DFT results

compound	symmetry	system	measured	functional	remark	result
tetragonal Y5NiAu4	P4/mmm, #123	-	-	AM05	doubtful: it includes the strain energy of another functional's geometry	formation energy per atom -0.71 eV atom⁻¹
Ti2RuPt5	Pbam	neutral Ru-on-Pt antisite (site 3 of 3), 32-atom cell	-	r2SCAN meta-GGA	-	mean outward displacement of first-shell atoms from the defect site -0.031 Å; maximum host-atom displacement 0.065 Å
tetragonal Ge2Si3	I-4m2, #119	neutral vacant silicon site (site 2 of 3), 30-atom supercell, Ge-rich conditions	-	HSE06 hybrid DFT	doubtful: it includes the strain energy of another functional's geometry	energy of formation 4.26 eV
ZrSe2I2	C2/m	sheet, 1 layer	-	HSE03+SOC	-	CBM depth below vacuum 4.27 eV
CuAlTe2	I-42d	W substituting for Cu, 1 in 8	undoped CuAlTe2 (I-42d): band gap 2.06 eV	DFT-LDA	-	calculated widest gap in the density of states around EF 0.285 eV; calculated electronic gap between occupied and empty levels 0.000 eV
monoclinic Hf2Zr2VS10	C2/m, #12	neutral interstitial sulfur, calculated in a cell of 30 atoms	-	rVV10	-	maximum host-atom displacement 1.182 Å
orthorhombic Ag2HgSnS2Se2	Fmm2, #42	-	-	HSE06 hybrid DFT	-	calculated widest gap in the density of states around EF 0.654 eV; calculated electronic gap between occupied and empty levels 0.654 eV
monoclinic RbK3Cu2As2	Pm, #6	copper-site zinc, 1 in every 8 substituted	-	r2SCAN meta-GGA	doubtful	net spin magnetic moment per cell 0.000 Bohr magnetons; largest local spin magnetic moment μ_spin 0.000 Bohr magnetons
rhombohedral TiNb3Co7Cu	R3m, #160	copper-site lithium, 1 in every 4 substituted	-	DFT-LDA	-	near-Fermi-level density of states (DOS, window half-width ≈ 0.4 eV) 1.389 states/eV per atom
tetragonal KNbO3	-	niobium-site chromium, with 25% chromium	-	r²SCAN+SOC	-	net spin magnetic moment per cell 1 Bohr magnetons; largest local spin magnetic moment μ_spin 1.058 Bohr magnetons; maximum absolute site-resolved orbital moment m_orb 0.020 Bohr magnetons
LiCNS	Pnma	(010) surface, 5.4 Å film	-	PBEsol+D3(BJ)	doubtful: it includes the strain energy of another functional's geometry	E_surf 0.47 J/m^2
orthorhombic Mg3ZnO4	Imm2, #44	-	-	DD-r²SCANH	-	calculated widest gap in the density of states around EF 5.949 eV; calculated electronic gap between occupied and empty levels 5.949 eV
triclinic Y4Zr3O12	P-1, #2	zirconium-site tantalum (site 2 of 2), 1 in every 6 substituted	-	r2SCAN meta-GGA	-	calculated widest gap in the density of states around EF 3.967 eV; calculated electronic gap between occupied and empty levels 0.581 eV
orthorhombic LaPt	Cmcm, #63	-	-	PET-OMat-S (machine-learned potential)	-	average volume per atom 25.5 Å³/atom
trigonal Mo2Zn	P-3m1, #164	-	-	DFT-LDA	doubtful: it includes the strain energy of another functional's geometry	formation energy per atom 0.09 eV atom⁻¹
monoclinic ScPd6Ga2	C2/m, #12	(100) face, 7.6 Å thick	-	HISS	-	near-Fermi-level density of states (DOS, window half-width ≈ 0.2 eV) 0.375 states/eV per atom
12R-Ba4CeMn3O12	-	oxygen-site nitrogen (6-fold site), 1 in every 36 substituted	-	GGA-PBEsol	not the ground state	a-axis lattice constant 5.754 Å; length of lattice vector c 28.68 Å; mean dopant–neighbour distance over the 2 closest atoms 1.820 Å; volume change per atom 0.108 %
trigonal Ba3YHf2O9	P-3m1, #164	neutral vacant barium site (site 1 of 2), 30 atoms per supercell, pure elements as reference	-	r²SCAN+rVV10	-	energy of formation 10.36 eV
triclinic LaNiCu11	P-1, #2	neutral vacant copper site (next to 12 Cu, 1 La and 1 Ni), 26 atoms per supercell, pure elements as reference	-	r²SCAN+rVV10	doubtful: it includes the strain energy of another functional's geometry	energy of formation 1.06 eV
cubic K4Ta3NbO12	Im-3m, #229	neutral vacant potassium site, 40 atoms per supercell, pure elements as reference	-	r²SCAN+rVV10	-	energy of formation 5.16 eV
monoclinic BaAl4O7	C2/c, #15	aluminum-site zinc (site 2 of 2), 1 in every 8 substituted	-	r2SCAN meta-GGA	-	a-axis lattice constant 13.30 Å; b 9.357 Å; length of lattice vector c 5.591 Å; mean dopant–neighbour distance over the 4 closest atoms 1.914 Å; volume change per atom 1.655 %
tetragonal Mn3Co5Ni2	P4mm, #99	cobalt-site iron (site 1 of 5), with 20% iron	-	r2SCAN meta-GGA	not the ground state; doubtful	near-EF spin polarization -45.56 %; net spin magnetic moment per cell 21.38 Bohr magnetons
monoclinic LaCoC	P2_1/c, #14	(010) face, 12.5 Å thick	-	r²SCAN+rVV10	-	near-Fermi-level density of states (DOS, window half-width ≈ 0.2 eV) 0.426 states/eV per atom
tetragonal La3Zn2Al	P4/mmm, #123	(110) face, 13.0 Å thick	-	HSE06 hybrid DFT	-	near-Fermi-level density of states (DOS, window half-width ≈ 0.2 eV) 0.605 states/eV per atom
Cs4Te3Se3	P1	-	-	HSE06@PBE	-	calculated Eg 1.40 eV
ZnAs2	P21/c	(001) surface, 11.7 Å film	-	PBEsol+U	doubtful: it includes the strain energy of another functional's geometry	E_surf 0.64 J/m^2
CrIn2Se4	Imma	-	-	HLE17	-	near-Fermi-level density of states (DOS, window half-width ≈ 0.4 eV) 0.257 states/eV per atom; near-EF spin polarization 81.35 %; largest local spin magnetic moment μ_spin 3.915 Bohr magnetons
trigonal Sr5Nb4O15	P-3m1, #164	-	Sr5Nb4O15 (P-3c1): optical gap 4.04 eV (at an unstated temperature, from the onset of diffuse reflectance, on a powder)	HSE06 hybrid DFT	-	calculated Eg 4.18 eV
tetragonal Rh3Cu	I4/mmm, #139	copper-site silver, 1 in every 8 substituted	-	MACE-MPA-0 (machine-learned potential)	-	substitution energy E_sub 0.95 eV
Sr2MgAl7	P-4m2	-	-	r²SCAN+rVV10	-	near-Fermi-level density of states (DOS, window half-width ≈ 0.4 eV) 0.236 states/eV per atom
orthorhombic MoSeTe	Imm2, #44	ultrathin sheet, 1-layer slab	-	DFT-LDA	-	VBM depth below vacuum 5.33 eV
ScHf5C6	-	(010) film, about 10 Å thick ({110} on the underlying cubic axes), with Ti for the outermost Hf	-	HSE06 hybrid DFT	-	E_vac − EF 4.28 eV